Computed values

compound, symmetry, method, volume [Å³/atom], observed
LiNbO3-type FeInO3, "R3c, no. 161", r²SCAN+U, 11, "FeInO3 (P63/mmc): volume = 11.67 Å³/atom (296 K, diffraction)"
LaMn2SnBi5, "P21/m, no. 11", r²SCAN+rVV10, 29, -
Ti3NbAs2, "Pmm2, no. 25", r2SCAN, 16, -
Co5Rh6Al5, "Pmma, no. 51", PBEsol, 12, -